DFT results

crystal  space group  system  method  remark  result  experiment
Cd5SeTe4  #44  -  HSE06@PBE  -  calculated energy gap 1.19 eV  Cd5SeTe4 (alloy, F-43m): band gap 1.43 eV (photoluminescence)
Ba2RuNbO6  #123  +1.6% (110) biaxial strain  DFT-PBE  -  unit cell dimension a 4.110 angstrom; c lattice constant 8.225 angstrom; volumetric mass density 6.751 g/cm3; nearest-neighbor distance averaged over all atoms 2.186 angstrom; minimum first-shell distance around O 1.991 angstrom; distance from O to its farthest first-shell neighbor 2.122 angstrom  -
α-quartz silicon(IV) oxide  #154  -  DFT-HSE06  -  calculated minimum direct band gap 7.971 eV  SiO2 (P42/mnm): optical gap 8.75 eV (single crystal, 290 K, optical absorption threshold)
DyFe4Al8  #139  -  DFT-PBE  -  E_form -0.43 eV per atom  -
LaVO2S  #123  external pressure of 4 GPa  DFT-PBEsol  -  mean atomic volume 13.7 Å^3/atom  -
YInGa2O6  Cm  -  PET-OMAD-S (machine-learned potential)  -  mean atomic volume 12.2 Å^3/atom  -
PbSiCSn  #31  -  DFT-PBEsol  -  E_form 0.24 eV per atom  -
Ruddlesden–Popper Li2La2Ti3O10  -  -  r2SCAN+rVV10  -  average electron effective mass 0.63 mₑ  -
Heusler LuCu2In  -  -  PW91  -  electronic density of states near the Fermi level (within about 0.2 eV) 0.355 states/eV per atom; average Fermi velocity 7.189 10⁵ m/s  -
CdSnO2  Imma  -  PBE+D3(BJ)  -  E_form -1.05 eV per atom  -
LiCa2Ga  #225  -  DFT-r2SCAN  -  elastic stiffness coefficient c44 30.85 GPa; Poisson's ratio (Voigt–Reuss–Hill average) 0.193; aggregate compressional wave velocity V_P 5.006 km s⁻¹; transverse elastic wave velocity in the polycrystal 3.089 km s⁻¹; Debye temperature from elastic constants 341.2 K  -
NiCuAl6  P-6m2  -  DFT-PBEsol  -  calculated energy gap 0.00 eV  -
niobium(III) nitride  #216  using the HfN cell parameters  DFT-PBEsol  -  electronic density of states near the Fermi level (within about 0.2 eV) 0.778 states/eV per atom  -
CaHgC2O6  #148  -  DFT-r2SCAN  -  hole effective mass m_h* harmonically averaged over directions 1.885 mₑ  -
Ruddlesden–Popper SRO327  #139  -  DFT-PBEsol  -  electronic density of states near the Fermi level (within about 0.4 eV) 0.473 states/eV per atom; spin polarisation in the vicinity of the Fermi level -14.53 %; largest atomic spin magnetic moment 1.163 Bohr magnetons  -
Si2GeSn  #156  uniaxial strain ε = -1.5% along [1-100]  DFT-PBEsol  -  minimum optical phonon frequency ω_min at the Γ point (imaginary modes negative) 57.01 1/cm  -
TiTa2NbC4  #65  -  DFT-PBEsol  -  mean atomic volume 10.7 Å^3/atom  -
nickel disilicide  #140  +2.4% (001) biaxial strain  rVV10  doubtful  average in-plane stress (σ_xx + σ_yy)/2 (tensile > 0) 6.880 GPa  -
TaHfCN  Pmm2  -  DFT-PBEsol  doubtful: it includes the strain energy of another functional's geometry  E_form -0.95 eV per atom  -
CoNi3Si8  #166  -  SCAN  -  electronic density of states near the Fermi level (within about 0.4 eV) 0.185 states/eV per atom  -
LaRhGe3  #107  -  PET-OMat-S (machine-learned potential)  -  mean atomic volume 20.3 Å^3/atom  -
Nb4P2O  #187  external pressure of 4 GPa  DFT-PBEsol  -  unit cell dimension a 3.451 angstrom; c lattice constant 10.23 angstrom; volumetric mass density 7.075 g/cm3; nearest-neighbor distance averaged over all atoms 2.242 angstrom; minimum first-shell distance around O 1.992 angstrom; distance from O to its farthest first-shell neighbor 2.135 angstrom  -
wurtzite boron monophosphide  #186  +1% (0001) biaxial strain  HSE06@PBE  -  calculated energy gap 1.90 eV  unstrained BP (adamantine, F-43m): band gap 2.0 eV (300 K)
Y3CuAg2Mg3  #38  -  PET-OMAD-S (machine-learned potential)  -  minimum optical phonon frequency ω_min at the Γ point (imaginary modes negative) 50.60 1/cm  -
HfNbSeSTe2  -  isolated sheet  DFT-PBEsol  -  calculated energy gap 0.00 eV  -
CSiO4  #20  -  DFT-PBE  -  calculated energy gap 6.31 eV  -
rock-salt vanadium monohydride  #225  -  LDA (VWN)  -  electronic density of states near the Fermi level (within about 0.2 eV) 0.807 states/eV per atom; average Fermi velocity 3.060 10⁵ m/s  -
Ti8C5  #166  +3% (0001) biaxial strain  SCAN  -  electronic density of states near the Fermi level (within about 0.4 eV) 0.479 states/eV per atom  -
wurtzite InSb  P63mc  -  DFT (LDA)  -  incompressibility 46 GPa  InSb (F-43m): bulk modulus 46.9 GPa (298 K, adiabatic)
NiCu  #221  external pressure of 12 GPa  PW91  -  calculated energy gap 0.00 eV  -
InGaO3  #148  -0.5% (0001) biaxial strain  DFT-r2SCAN  -  hole effective mass m_h* harmonically averaged over directions 1.755 mₑ; energy difference ΔE with respect to the unstrained lattice 0.769 meV per atom; average in-plane stress (σ_xx + σ_yy)/2 (tensile > 0) -1.999 GPa  -
t-hafnium(IV) oxide  -  uniaxial strain ε = -0.5% along [001]  PET-OMat-S (machine-learned potential)  -  energy difference ΔE with respect to the unstrained lattice 0.215 meV per atom; axial stress under uniaxial loading (tensile positive) -1.282 GPa  -